Calculated properties

- BTa in Cmcm: SOGGA cell volume per atom 11.1 Å3/atom; vs lab value: volume 11.21 Å³/atom (diffraction)
- Be₂KPb₂Rb₃ in Pm: MGGAC theoretical bandgap 0.94 eV
- AlInNSb in P3m1: DFT-HSE06 (remark: doubtful: it includes the strain energy of another functional's geometry) heat of formation -0.13 eV per atom
- HfO₆Pb₂Zr in Fm3̄m, on the lattice of Pb2HfTiO6: HISS theoretical Eg^dir 4.032 eV, harmonic average of the effective mass of holes over crystal directions 0.429 m_0
- Hg₂PbSe₄Sn in R3m: DFT-PBEsol theoretical bandgap 0.00 eV
- HfS₆SnTi in R3̄: r2SCAN+rVV10 theoretical bandgap 0.46 eV
- monoclinic Nb₁₂O₂₉, +1.6% biaxial strain in the (100) plane, other dimensions held: DFT-r2SCAN mean NN distance 1.877 Å, shortest O nearest-neighbour distance 1.756 Å, distance from oxygen to the furthest atom in its first coordination sphere 2.438 Å
- Al₄As₃In₃P₄ in R3m, at 3 GPa: DFT-r2SCAN cell volume per atom 22.8 Å3/atom